Crystal, Symmetry, Method, Mean atomic volume [Å3/atom], experiment
Li2CrO3, Fddd, r²SCAN+U, 8.3, -
HoCu4In, F-43m, r2SCAN, 15.2, -
alpha-BaAlF5, -, HSE06, 13.9, volume 13.55 Å³/atom (diffraction)
IrAsI, P-3m1, r²SCAN+D4, 24.1, -
CrF4, P4_12_12, r2SCAN, 11.8, CrF4 (C2/c): volume 12.42 Å³/atom (diffraction)
Lu2NiSn, Fm-3m, r2SCAN, 21.4, -
SmZn2Al2, I4/mmm, PBE, 19.0, -
Na2RuTaO6, R-3, r2SCAN, 12.5, -
YRu2O6, P-31m, r2SCAN, 12.4, -
AlVO4, F-43m, PBEsol, 21.1, -
Ca2YGe2Si2, P-4m2, r2SCAN, 22.1, -
Cr3O4(OH)2, Cm, r²SCAN+U, 8.6, -
BaPa2VN5, Immm, r2SCAN, 14.4, -
SrUON2, Pnma, r2SCAN, 15.4, -
SrSnS3, Pnma, PBE, 23.4, -
PbBiInTe4, P3m1, r²SCAN+rVV10, 35.6, -
TlCN, R3m, r²SCAN+rVV10, 19.4, -
Tl2CrBr4, Cmce, r²SCAN+rVV10, 31.3, -
Gd2CBr, P6_3/mmc, r2SCAN, 21.6, -
hexagonal Mg2Ni, P6222, PBE, 17.2, volume 17.25 Å³/atom (diffraction)
Li3Ga(BO3)2, P-1, r2SCAN, 9.7, volume 9.46 Å³/atom (diffraction)
Rb3Pt3Sb2, R-3m, r²SCAN+rVV10, 28.0, -
CuNi4O5, I4/m, r²SCAN+rVV10, 9.0, -
TiGa, Cmcm, r2SCAN, 16.3, -